formula; symmetry; functional; result; experiment
AgGa6Al12; R-3; r2SCAN meta-GGA; "3p orbital population per Al atom (occupied states) 2.0; occupied Al 3p band center relative to the Fermi level -4.45 eV"; -
monoclinic Ta₂NiTe₆; C2/m; r2SCAN+rVV10; "real relative permittivity (n² − k²) at 633 nm 8.9; imaginary dielectric function ε2(633 nm) 13"; -
tetragonal Ti₂Fe₂Ni₂GaAl; P4̄m2; r2SCAN meta-GGA; "Vzz at the Fe nucleus -0.15 ×10²¹ V/m²; ηQ(Fe) 0.46; Vzz at the Ni nucleus -0.59 ×10²¹ V/m²; ηQ(Ni) 0.87; magnitude of the Ni quadrupole coupling constant 2.32 MHz; highest NQR transition frequency for Ni 1.30 MHz"; -
orthorhombic Sr₃PdAu₂; Cmmm; r2SCAN meta-GGA; "plasma energy 4.74 eV; rms Fermi velocity ⟨v_F²⟩^(1/2) 6.59 ×10⁵ m/s; λ × ρ0 15.5 ×10⁻¹⁶ Ω m²; lowest free-carrier plasma energy 4.56 eV; Drude plasma energy (maximum over directions) 4.95 eV; ρ0λ along the best axis 14.4 ×10⁻¹⁶ Ω m²"; -
orthorhombic SrCoO₂Br; Cmcm; r2SCAN + spin-orbit coupling; "μ_orb of Co (spins ∥ a) 0.094 μB; cobalt orbital moment m_orb for S ∥ c 0.095 μB"; -
Ag3NbO4; C2/c; r2SCAN meta-GGA; "electron effective mass along a direction 3° from [101] 1.1 m₀; me* along [101̄] 2.4 m₀; me* along b 3.0 m₀"; -
orthorhombic SiB₃ (triboron silicide); Imma; r2SCAN meta-GGA; bulk modulus 163 GPa; -
monoclinic IrI₃ (iridium triiodide); C2/m; HSE06 hybrid DFT; calculated electronic band gap 2.2 eV; band gap 1.49 eV (powder, 295 K, diffuse reflectance)
rhombohedral BaCo₃V₂O₈(OH)₂; R3̄m; r2SCAN+U; energy offset ΔE to the next same-spin valence band 0.01 eV; -
orthorhombic HF (hydrogen fluoride); Cmcm; r2SCAN+rVV10; ΔHf -1.6 eV atom⁻¹; -
monoclinic MgRh₄Ir; C2/m; r2SCAN meta-GGA; "Vzz at the Mg nucleus 1.07 ×10²¹ V/m²; ηQ(Mg) 0.25; magnitude of the Mg quadrupole coupling constant 5.13 MHz; highest NQR transition frequency for Mg 1.52 MHz"; -
monoclinic CsRbNaF₃; P2₁/m; r2SCAN meta-GGA; "average QTAIM charge of Cs 0.89 e; average QTAIM charge of Rb 0.88 e; average QTAIM charge of Na 0.89 e; average QTAIM charge of F -0.89 e"; -
K2SrHgF8; P2/m; r2SCAN meta-GGA; "NV (300 K) 5.6e+20 cm^-3; energy offset ΔE to the next same-spin valence band 0.08 eV; separation of the valence-band edges of the two spin channels 0.04 eV"; -
orthorhombic Ca₇Bi₃O₂; Cmmm; r2SCAN+rVV10; "calcium 3d density of states at the Fermi energy per eV per calcium atom 0.39; bismuth 6s density of states at the Fermi energy per eV per bismuth atom 0.016; bismuth 6p density of states at the Fermi energy per eV per bismuth atom 0.052; oxygen 2p density of states at the Fermi energy per eV per oxygen atom 0.025"; -
orthorhombic PmMnO₃; Pnma; r2SCAN+U; "total magnetic moment μ_tot excluding 4f electrons 4 μB per formula unit; magnetic polarization J with 4f moments omitted 0.78 T"; -
Pd12CuSn3; P4/mmm; r2SCAN meta-GGA; resistivity × MFP, worst axis 20.6 ×10⁻¹⁶ Ω m²; -
Mg5PtAu4; P4/mmm; r2SCAN meta-GGA; DOS at the Fermi level 0.27 per eV per atom; -
hexagonal Sr₂Cu₆P₃; P6̄2m; r2SCAN meta-GGA; "3d orbital population per Cu atom (occupied states) 9.8; occupied Cu 3d band center relative to the Fermi level -3.04 eV; 3p orbital population per P atom (occupied states) 4.5; occupied P 3p band center relative to the Fermi level -3.39 eV"; -
triclinic C₃₈H₂₂Br₂N₂O₆Zn; P1̄; r2SCAN+rVV10; calculated electronic band gap 1.6 eV; -
Ag3ScSb3Se8; R-3m; r2SCAN meta-GGA; DOS(EF) (with SOC) 0.26 per eV per atom; -
tetragonal Sr₂Pd₄GeSi₃; P4̄m2; r2SCAN meta-GGA; "elastic constant C11 161 GPa; elastic constant C12 54.9 GPa; elastic constant C13 85.2 GPa; elastic constant C33 140 GPa; elastic constant C44 51.8 GPa; elastic constant C66 26.3 GPa"; -
Ba5MgIn4; P4/mmm; r2SCAN meta-GGA; "real relative permittivity (n² − k²) at 633 nm -8.7; imaginary dielectric function ε2(633 nm) 14"; -
tetragonal Mg₂InSn; P4/mmm; r2SCAN meta-GGA; "real relative permittivity (n² − k²) at 633 nm -17; imaginary dielectric function ε2(633 nm) 25"; -
monoclinic Y₂Au₃Si₂; C2/m; r2SCAN meta-GGA; DOS(EF) (with SOC) 0.29 per eV per atom; -